Simulation summary

- cobalt triantimonide (#204): r2SCAN meta-GGA calculated direct gap E_g^dir 0.44 eV [experimental value: band gap 0.2 eV (skutterudite, approximate value)]
- LiBa₄Ga₅Se₁₂ (#114): GGA-PBE formation energy -1.23 eV atom⁻¹
- orthorhombic calcium silicon nitride, geometry optimized with r2SCAN: r²SCAN0 calculated direct gap E_g^dir 5.80 eV [experimental value: optical gap 4.16 eV (orthorhombic, powder, diffuse reflection spectrum)]
- orthorhombic germanium selenide: rVV10 mean atomic volume 25.0 Å^3/atom [experimental value: volume 22.91 Å³/atom (diffraction)]
- cubic chromium nitride: PBEsol+U, on the crystal relaxed again in that, with a U of 2.8 eV on Cr highest zone-centre mode frequency (LO/TO splitting included) 634 cm⁻¹, zone-center LO phonon frequency 634 cm⁻¹
- CsLu₇Se₁₁ (#64): optB88-vdW unit-cell parameter a 15.933 angstrom, lattice constant b 13.918 angstrom, cell length c 19.590 angstrom [experimental value: a = 15.849, b = 13.858, c = 19.509 Å (293 K, diffraction, on the paper's own axes)]
- A15 Cr₃Ir: B3LYP spin contribution to the Cr magnetic moment 3.04 μB
- Zn₂MoO₄(TeO₃) (#4): GGA-PBE unit-cell parameter a 5.211 angstrom, lattice constant b 8.762 angstrom, cell length c 7.396 angstrom, angle β between lattice vectors a and c 100.96 °
- BN (F-43m): r²SCANh mean atomic volume 5.8 Å^3/atom [experimental value: volume 5.91 Å³/atom (diffraction)]
- C15 LaPt₂ (#227): GGA-PBE unit-cell parameter a 7.864 angstrom [experimental value: a = 7.774 Å (diffraction)]
- TiAu₂ (#139): r²SCAN0 unit-cell parameter a 3.440 angstrom, cell length c 8.640 angstrom [experimental value: a = 3.419, c = 8.514 Å (C11b)]
- PbO (P4/nmm): HSE06, corrected for spin-orbit coupling formation energy -0.93 eV atom⁻¹ [experimental value: formation enthalpy -219 kJ/mol (litharge, 298 K)]
- α-cesium chloride (#221): GGA-PBEsol longitudinal sound speed 2.82 km/s, v_T 1.61 km/s, Debye temperature 165 K [experimental value: longitudinal speed of sound 2.809 km/s (CsCl type, 298 K, Hill average from single-crystal constants, ultrasonic pulse), transverse speed of sound 1.594 km/s (CsCl type, 286 K, Hill average from single-crystal constants, ultrasonic pulse), Debye temperature 174 K (CsCl structure, 0 K, calorimetric, low-temperature limit, low-temperature specific heat)]
- Yb2Ti2O7 (Fd-3m): MS2 total magnetic moment per atom 0.18 μ_B/atom
- B2 ZrCo (Pm-3m): revTPSS unit-cell parameter a 3.168 angstrom [experimental value: a = 3.197 Å (B2)]
- rock-salt rubidium bromide: optB88-vdW formation energy -1.86 eV atom⁻¹ [experimental value: formation enthalpy -394.6 kJ/mol (cubic, 298 K)]